Calculated properties

orthorhombic TlCuO (Cmcm) was studied in GGA-PBEsol, where its volume equals 17.7 Å³/atom. Experimentally, Cu2Se (F-43m) has a volume of 16.60 Å³/atom (diffraction). cubic cuprous selenide (Pn3̄m) was studied in LDA, where its volume equals 21.9 Å³/atom. rhombohedral Ta₄CN₃ (R3̄m) was studied in CHGNet 0.3.0 (machine-learned potential), where its volume equals 11.0 Å³/atom. Within GGA-PBE, orthorhombic Mn₆Pt₅Co (Pmmm) is found to have a volume of 14.6 Å³/atom. Within GGA-PBEsol, rhombohedral Ga₄Al₃PAs₆ (R3m) (at 3 GPa) is found to have a volume of 21.6 Å³/atom. orthorhombic SnGe (Pmm2) (-2% uniaxial strain along [010]) was studied in GGA-PBE, where its volume equals 29.6 Å³/atom. Within PET-OMAD-S+D3(BJ) (machine-learned potential), Y2InGaO6 (P-6m2) (at 2 GPa) is found to have a volume of 12.8 Å³/atom. orthorhombic W₂MoS₉ (Cmmm) (at 0.5 GPa) was studied in GFN1-xTB (tight binding), where its volume equals 27.3 Å³/atom. Al2AsSb (R3m) (+2.4% biaxial strain in the (10-10) plane) was studied in LAK, where its volume equals 28.0 Å³/atom. As measured, SiSe2 (Ibam) has a volume of 28.28 Å³/atom (diffraction). Within r²SCAN, hexagonal silicon diselenide (P6₂22) is found to have a volume of 31.7 Å³/atom. Within GGA-PBE, trigonal NbWCN (P3m1) (+2.25% biaxial strain in the (0001) plane) is found to have a volume of 11.2 Å³/atom. orthorhombic Si₂GeO₆ (C222) (-0.8% biaxial strain in the (001) plane) was studied in SevenNet-0 (machine-learned potential), where its volume equals 14.8 Å³/atom. Within r2SCAN+rVV10, trigonal PtSeTe (P3m1) is found to have a volume of 22.7 Å³/atom. monoclinic Ge₅SnSiC₅ (Pm) was studied in GGA-PBEsol, where its volume equals 13.9 Å³/atom. CuAu-ordered GaInSb₂ (at 1.5 GPa) was studied in r²SCAN, where its volume equals 31.1 Å³/atom. Experiment gives unstrained CdS (F-43m) a volume of 24.81 Å³/atom (diffraction). Within GGA-PBE, zinc-blende cadmium sulphide (F4̄3m) (+1.5% uniaxial strain along [111]) is found to have a volume of 26.0 Å³/atom.